DFT results

Cd2Hg2S3Se (P3m1), biaxially strained by -1% in the (11-20) plane; DFT (r2SCAN); mean atomic volume 26.4 Å³/atom
Al2Ga3P2As3 (Imm2); PET-MAD-S 1.6 (machine-learned potential); mean atomic volume 21.8 Å³/atom
PtPdSi (I-4m2), on the lattice of PtNiSi; DFT (r2SCAN); average DOS within approximately ±0.2 eV of the Fermi level 0.379 states/eV per atom; average Fermi velocity 7.322 10⁵ m/s
SnZnO3 (R32), under 10 GPa pressure; DFT-PBEsol; calculated energy band gap 1.30 eV; vs experimental value: SnZnO3 (R-3) at ambient pressure: optical gap 3.7 eV (at an unstated temperature, by optical absorption)
ordered PtS0.5Te0.5, atomically thin sheet, uniaxial strain of +1% parallel to the shortest primitive vector, no Poisson relaxation; DFT (r2SCAN); average DOS within approximately ±0.2 eV of the Fermi level 0.529 states/eV per atom
Li8VO6 (R-3); PBE+U (remark: doubtful); average DOS within approximately ±0.4 eV of the Fermi level 0.178 states/eV per atom; spin polarisation in the vicinity of the Fermi level 100 %
Cr2SiO4 (Fddd), -1.5% axial strain in the [001] direction; DFT-PBE; net magnetic moment μ 0.00 μB/atom
Mg2GeSiO6 (Cc), +3.6% axial strain in the [010] direction; DFT-PBE; calculated minimum direct band gap 3.487 eV
Al3PAs2 (Imm2); PET-MAD-S 1.6 (machine-learned potential); wavenumber of the lowest-lying optical phonon at the Brillouin zone centre (negative if imaginary) 100.8 cm-1
GaIn2BiO6 (R3); MACE-MPA-0 (machine-learned potential); mean atomic volume 13.0 Å³/atom
K2ClBr (R-3m), +1.6% biaxial strain in the (0001) plane, other dimensions held; DFT-PBE; average nearest-neighbor distance ⟨dNN⟩ 3.280 angstrom; smallest first-neighbour distance of bromine 3.354 angstrom; maximum first-shell bond length around bromine 3.354 angstrom
CaCl2 (Fm-3m); PET-MAD-S 1.6 (machine-learned potential); bulk modulus B 45 GPa
ordered Al0.25Ga0.75N (Cm), +1.5% shear deformation between [001] and [010]; DFT (LDA); strain energy per atom 0.884 meV per atom; shear stress σs 1.737 GPa
TiTaN2 (P-6), biaxially strained by +0.75% in the (0001) plane; DFT-PBEsol; average DOS within approximately ±0.4 eV of the Fermi level 0.361 states/eV per atom; strain energy per atom 2.283 meV per atom; average in-plane stress (tensile positive) 4.545 GPa
Ti2LaKO6 (P4/mmm), (100)-plane biaxial strain: +3%, cell clamped out of plane; DFT (LDA) (remark: doubtful); electron effective mass m* 0.61 m_0
RbInZr2O6 (I-42m); DFT (LDA); electron effective mass m* 0.45 m_0
AuGaTe2 (R-3m); PET-OMat-S (machine-learned potential); isotropic shear modulus μ (Hill approximation) 24.82 GPa; Hill Young's modulus EH 64.83 GPa; elastic stiffness c11 87.75 GPa; elastic stiffness c12 35.76 GPa; elastic stiffness c13 44.10 GPa; elastic stiffness c33 77.08 GPa
TaInN2O (C2/m), under 12 GPa pressure; DFT-PBE; calculated energy band gap 0.70 eV
GeS, atomically thin sheet, uniaxial strain εyy = +1.2%, y in-plane and ⊥ shortest lattice vector; HSEsol; calculated energy band gap 1.80 eV
Si2CO6 (C2), -2% axial strain in the [010] direction; HSE06@PBE; calculated energy band gap 8.14 eV
CdNa2F2Cl2 (P4/mmm); DFT (LDA); mean atomic volume 22.1 Å³/atom
PdNi (R-3m), +2% biaxial strain in the (0001) plane; WC; mean atomic volume 13.1 Å³/atom
Au (I4/mmm); DFT (LDA); mean atomic volume 16.7 Å³/atom; vs experimental value: Au (Fm-3m): volume 16.88 Å³/atom (293 K, diffraction)
WO3 (P4/nmm), +1.5% axial strain in the [001] direction; DFT-PBEsol; lattice parameter a 5.324 angstrom; c lattice constant 3.972 angstrom; crystallographic density Dx 6.839 g/cm3; average nearest-neighbor distance ⟨dNN⟩ 1.833 angstrom; smallest first-neighbour distance of oxygen 1.765 angstrom; maximum first-shell bond length around oxygen 1.900 angstrom; vs experimental value: unstrained WO3 (monoclinic, P21/c): density 7.2 g/cm³; unstrained WO3 (tetragonal, P4/nmm): a = 5.25, c = 3.915 Å (above 700 °C)
SnPbSTe (R3m), under 2 GPa pressure; DFT-PBE (remark: without LO-TO splitting); top zone-centre optical mode 164 cm-1
AgRbO (I4/mmm), biaxially strained by -1.5% in the (001) plane; DFT-PBE; electron effective mass m* 0.55 m_0
Al4CuTi (Cmme); DFT-PBE; average DOS within approximately ±0.4 eV of the Fermi level 0.592 states/eV per atom
SnSSe, atomically thin sheet; DFT-PBE (remark: doubtful); electron affinity χ 5.80 eV
ZrSe2, atomically thin sheet, at the lattice parameters of VSe2; HSEsol; calculated energy band gap 0.00 eV
GaIn2ScO6 (R3), biaxially strained by -3% in the (0001) plane; DFT-PBEsol; mean atomic volume 11.4 Å³/atom
Nb4Ta2C3N3 (P3m1); DFT (LDA); average DOS within approximately ±0.4 eV of the Fermi level 0.383 states/eV per atom
wurtzite CdS (P63mc); DFT (LDA); mean atomic volume 24.0 Å³/atom; vs experimental value: volume 25.12 Å³/atom (diffraction)